Calculated properties

Task: estimate the DFT (PBEsol) result for α-lithium nitridovanadate.
Answer: lattice constant a 6.694 Å and lattice constant c 4.832 Å
Measurements on Li7VN4 (P42/nmc) find a = 6.758, c = 4.882 Å (diffraction).

Task: estimate the DFT (r2SCAN) result for selenium incorporated on the bromine sublattice (next to 2 Ca and 1 Mn) in a sheet of Ca₂MnBr₆ (site fraction 1/18).
Answer: lattice constant a 4.107 Å, lattice constant b 21.37 Å, height between the outermost atoms 3.249 Å, mean distance from the doped site to its 3 nearest neighbours 2.714 Å and change in area per atom -0.448 %

Task: estimate the DFT (r2SCAN) result for ruthenium incorporated on the iridium sublattice in Sc₂IrAg (P4/mmm) (site fraction 1/8).
Answer: lattice constant a 4.699 Å, lattice constant c 3.248 Å, mean distance from the doped site to its 14 nearest neighbours 3.037 Å and change in volume per atom -0.074 %

Q: What does DFT (PBEsol) give for Ti2Cr2CN3 (R-3m)?
A: The lattice constant a is 2.943 Å, the lattice constant c is 28.21 Å, the density is 5.976 g/cm³, the mean distance to the nearest neighbour is 2.057 Å and the shortest distance between two atoms is 2.018 Å.

Q: What does DFT (r2SCAN) give for arsenic incorporated on the oxygen sublattice (next to 1 Cu) in dicalcium cuprate (Ca₂CuO₃) (Immm) (site fraction 1/15)?
A: The lattice constant a is 3.336 Å, the lattice constant b is 3.844 Å, the lattice constant c is 12.34 Å, the mean distance from the doped site to its nearest neighbour is 2.211 Å and the change in volume per atom is 6.368 %.

Task: estimate the DFT (r2SCAN) result for Os substituting for Fe in RuFeIr6 (P4/mmm) (1 in 4).
Answer: lattice constant a 3.824 Å, lattice constant c 7.642 Å, mean distance from the doped site to its 12 nearest neighbours 2.698 Å and change in volume per atom 0.240 %

Q: What does DFT (r2SCAN) give for cadmium incorporated on the magnesium sublattice (site 2 of 6) in Mg₄YCu (Cmmm) (site fraction 1/32)?
A: The lattice constant a is 13.44 Å, the lattice constant b is 20.07 Å, the lattice constant c is 3.910 Å, the mean distance from the doped site to its 12 nearest neighbours is 3.211 Å and the change in volume per atom is -0.263 %.

Q: What does DFT (r2SCAN) give for Al substituting for Cu in SrCuO2 (Cmcm) (1 in 8)?
A: The lattice constant a is 3.575 Å, the lattice constant b is 16.09 Å, the lattice constant c is 3.984 Å, the mean distance from the doped site to its 4 nearest neighbours is 1.798 Å and the change in volume per atom is 0.548 %.

Q: What does DFT (r2SCAN) give for potassium incorporated on the strontium sublattice in Sr₂PdAg (P4/mmm) (site fraction 1/16)?
A: The lattice constant a is 3.793 Å, the lattice constant c is 7.659 Å, the mean distance from the doped site to its 14 nearest neighbours is 3.560 Å and the change in volume per atom is 0.591 %.

Task: estimate the DFT (r2SCAN) result for LaPd₄P₂ (P4₂/mnm).
Answer: lattice constant a 7.863 Å and lattice constant c 3.790 Å

Task: estimate the DFT (r2SCAN) result for Y₂ZrP₃ (I4/mmm).
Answer: lattice constant a 3.919 Å and lattice constant c 16.57 Å

Q: What does DFT (r2SCAN) give for potassium incorporated on the sodium sublattice in double perovskite cesium sodium lanthanum chloride (site fraction 1/4)?
A: The lattice constant a is 11.11 Å, the mean distance from the doped site to its 6 nearest neighbours is 2.848 Å and the change in volume per atom is 3.680 %.

Task: estimate the DFT (PBEsol) result for a (110) film of W₂PtPd₃ (with a thickness of about 9 Å, orientation given in the ordered crystal's own axes).
Answer: lattice constant a 4.785 Å, lattice constant b 8.184 Å, mean distance to the nearest neighbour 2.638 Å and height between the outermost atoms 6.857 Å

Q: What does DFT (r2SCAN) give for Co₂AuAgSn₄ (P2/m)?
A: The lattice constant a is 5.357 Å, the lattice constant b is 4.088 Å and the lattice constant c is 7.090 Å.

Q: What does DFT (r2SCAN) give for cadmium incorporated on the mercury sublattice (9-fold site) in CsHg (P-1) (site fraction 1/16)?
A: The lattice constant a is 7.304 Å, the lattice constant b is 7.600 Å, the lattice constant c is 7.699 Å, the mean distance from the doped site to its 2 nearest neighbours is 2.957 Å and the change in volume per atom is 0.318 %.

Q: What does DFT (r2SCAN) give for Ru2CuZn9 (P4/mmm)?
A: The lattice constant a is 3.737 Å and the lattice constant c is 11.46 Å.

Task: estimate the hybrid DFT (HSE06) result for hexagonal K3Bi (P63/mmc).
Answer: lattice constant a 6.189 Å, lattice constant c 10.99 Å, density 2.971 g/cm³, mean distance to the nearest neighbour 3.609 Å and shortest distance between two atoms 3.573 Å
Experiment gives it a = 6.178 Å (Na3As type, low-temperature phase, below 673 K) and a density of 2.98 g/cm³ (hexagonal, calculated (X-ray) density).

Task: estimate the DFT (PBEsol) result for Cu substituting for Li (site 2 of 2) in hexagonal LiO (P63/mmc) (1 in 16).
Answer: lattice constant a 3.177 Å, lattice constant c 8.303 Å, mean distance from the doped site to its 6 nearest neighbours 2.018 Å and change in volume per atom 7.587 %

Task: estimate the DFT (r2SCAN) result for Ta₇NbPb (Imm2) (remark: doubtful: the cells may differ in a second way, such as a distortion that only some of them made, so their differences needn't come from the stated change).
Answer: lattice constant a 3.437 Å, lattice constant b 10.24 Å and lattice constant c 9.569 Å

Q: What does DFT (r2SCAN) give for tin incorporated on the vanadium sublattice in NaCaVO₄ (Cmcm) (site fraction 1/4)?
A: The lattice constant a is 5.917 Å, the lattice constant b is 9.444 Å, the lattice constant c is 7.141 Å, the mean distance from the doped site to its 4 nearest neighbours is 1.943 Å and the change in volume per atom is 2.965 %.

Task: estimate the DFT (r2SCAN) result for Ga₆AlPAs₆ (R3m).
Answer: lattice constant a 3.987 Å and lattice constant c 68.39 Å

Task: estimate the DFT (r2SCAN) result for aluminum incorporated on the titanium sublattice in delta′-dititanium nitride (dopant: Al, 5%).
Answer: lattice constant a 4.121 Å, lattice constant c 8.814 Å, mean distance from the doped site to its 3 nearest neighbours 2.018 Å and change in volume per atom -0.794 %

Task: estimate the DFT (r2SCAN) result for gallium incorporated on the indium sublattice in alpha′-Ag₃In (Pm-3m) (site fraction 1/8).
Answer: lattice constant a 4.172 Å, mean distance from the doped site to its 12 nearest neighbours 2.912 Å and change in volume per atom -0.919 %

Q: What does DFT (r2SCAN) give for zinc incorporated on the platinum sublattice (site 2 of 2) in VWPt₆ (P-6m2) (site fraction 1/18)?
A: The lattice constant a is 5.497 Å, the lattice constant c is 4.579 Å, the mean distance from the doped site to its 12 nearest neighbours is 2.765 Å and the change in volume per atom is 0.235 %.

Task: estimate the r²SCAN+D3(BJ) result for TaW₃S₄Se₄ (Pm).
Answer: lattice constant a 5.661 Å, lattice constant b 3.273 Å and lattice constant c 12.75 Å

Task: estimate the DFT (r2SCAN) result for B substituting for C (next to 6 Hf) in Hf2Ti3Al2C3 (R3m) (1 in 12).
Answer: lattice constant a 3.170 Å, lattice constant c 49.57 Å, mean distance from the doped site to its 6 nearest neighbours 2.279 Å and change in volume per atom 0.722 %

Task: estimate the DFT (r2SCAN) result for tin incorporated on the antimony sublattice (site 1 of 4) in Al₈PAs₃Sb₄ (R3m) (dopant: Sn, 8.33%).
Answer: lattice constant a 4.161 Å, lattice constant c 82.50 Å, mean distance from the doped site to its 4 nearest neighbours 2.603 Å and change in volume per atom -0.028 %

Q: What does rVV10 give for Te substituting for I in NpOI (P4/nmm) (1 in 8)?
A: The lattice constant a is 4.054 Å, the mean distance from the doped site to its 17 nearest neighbours is 3.808 Å and the change in volume per atom is -0.625 %.

Task: estimate the DFT (r2SCAN) result for Sr₂TaNbO₆ (P4/mmm).
Answer: lattice constant a 4.034 Å and lattice constant c 8.079 Å

Task: estimate the DFT (r2SCAN) result for titanium incorporated on the niobium sublattice (14-fold site) in Nb₃N (Pnma) (site fraction 1/24).
Answer: lattice constant a 5.523 Å, lattice constant b 7.992 Å, lattice constant c 5.464 Å, mean distance from the doped site to its 2 nearest neighbours 2.129 Å and change in volume per atom -0.349 %

Task: estimate the DFT (r2SCAN) result for Cd substituting for Sn (site 1 of 3) in Ba2Pt3AgSn4 (P-4m2) (1 in 16).
Answer: lattice constant a 4.774 Å, lattice constant c 10.82 Å, mean distance from the doped site to its 4 nearest neighbours 2.811 Å and change in volume per atom -0.013 %

Task: estimate the r²SCAN+D3(BJ) result for TaWO₄ (Cm).
Answer: lattice constant a 9.989 Å, lattice constant b 2.884 Å and lattice constant c 5.011 Å